First-principles data

CuNiIrBa [No. 160] by PET-OMat-S (machine-learned potential) -> G_VRH 28.48 GPa, Young's modulus E in the Hill approximation 75.81 GPa, elastic constant C11 188.0 GPa, elastic constant C12 76.32 GPa, elastic constant C13 25.54 GPa, elastic constant C33 97.71 GPa
PbCaTeBr2 [No. 10] by rVV10 -> formation enthalpy -1.5 eV/atom
InGaAl6N8 [P3m1] by vdW-DF3-opt2 -> formation enthalpy -1.2 eV/atom
ordered MgS0.6Se0.4 [No. 119] by r2SCAN+D3(BJ) (remark: doubtful) -> hole effective mass mh* harmonically averaged over directions 1.202 m_e
ordered Ba0.5Sr0.5AlGaO4 [No. 147] by PBEsol -> static k value 21
Ir2W [No. 63] by SevenNet-0 (machine-learned potential) -> formation enthalpy -0.4 eV/atom
Zr3Mg [No. 139], biaxially strained by +1.5% in the (001) plane, cell otherwise fixed by r2SCAN+D3(BJ) -> strain energy per atom 5.840 meV per atom, mean in-plane normal stress in the tension-positive convention 2.764 GPa
Pd4NbHf [No. 47], lattice fixed to that of TaNbPd4 by r²SCAN -> bulk resistivity at room temperature 16 μΩ-cm
Au4YMg3 [No. 123] by HSE06 -> N(E) within ~0.2 eV of EF 0.353 states/eV per atom
sodium yttrium oxide [No. 194], +1% [11-20] uniaxial strain by HSE06 -> average volume per atom 14 Å³/atom; vs expt.: unstrained NaYO2 (C2/c): volume = 13.62 Å³/atom (diffraction)
Li2In2STe3 [C2] by EV93 -> mean high-frequency relative permittivity 6.044, long-wavelength index of refraction (isotropic average) 2.458
wurtzite aluminum antimonide by HSE06 -> calculated direct band gap 1.643 eV; vs expt.: AlSb (phase not stated): smallest direct gap = 2.2 eV (77 K)
RbNaMgO2 [C2/c] by MACE-MPA-0 (machine-learned potential) -> bulk modulus K 50 GPa
CaMgO2 [No. 166], (0001) in-plane biaxial strain of -0.8% by r2SCAN+D3(BJ) -> strain energy per atom 1.405 meV per atom, mean in-plane normal stress in the tension-positive convention -2.518 GPa
Sn3CdO4 [Amm2] by LDA -> frequency of the lowest Γ-point optical mode (negative values denote imaginary frequencies) 71.06 1/cm
AlTlNAs [No. 160] by PET-OMat-S (machine-learned potential) -> average volume per atom 19 Å³/atom